DFT results

[r2SCAN] Ca2ZnGa in P21/m: formation energy = -0.39 eV per atom
[r2SCAN+rVV10] Nd2RbPTe2 in P-3m1: formation energy = -1.67 eV per atom
[r2SCAN] Nb8O9N7 in Pmm2: formation energy = -2.01 eV per atom
[HSE06] WY6O12 in R-3: formation energy = -3.46 eV per atom; vs measured: formation enthalpy = -6694 kJ/mol
[r2SCAN] B2 IrY: formation energy = -0.86 eV per atom; vs measured: formation enthalpy = -132 kJ/mol (powder, direct synthesis calorimetry at 1473 K)
[r2SCAN] příbramite (CuSbSe2) in Pnma: formation energy = -0.25 eV per atom; vs measured: formation enthalpy = -98.5 kJ/mol (298 K, EMF)
[r2SCAN] Ga10Pt2Ni3 in R-3m: formation energy = -0.44 eV per atom
[r2SCAN+rVV10] RbKSn2O3 in R-3m: formation energy = -1.62 eV per atom
[r2SCAN] Hf2HTe in P4/nmm: formation energy = -0.58 eV per atom
[r2SCAN+rVV10] K27NaLi4Si32 in R3: formation energy = -0.16 eV per atom
[r2SCAN+rVV10] Ca2MgSnTe4 in R-3m: formation energy = -1.25 eV per atom
[r2SCAN] Ni6CoN in R-3: formation energy = 0.07 eV per atom
[r2SCAN+rVV10] La27As26I in Pm-3m: formation energy = -1.46 eV per atom
[r2SCAN] Sn5Sb6 in R-3m: formation energy = 0.02 eV per atom
[r2SCAN+rVV10] In2GeI8 in C2/m: formation energy = -0.50 eV per atom
[r2SCAN] Be4UN4 in P4/nbm: formation energy = -1.20 eV per atom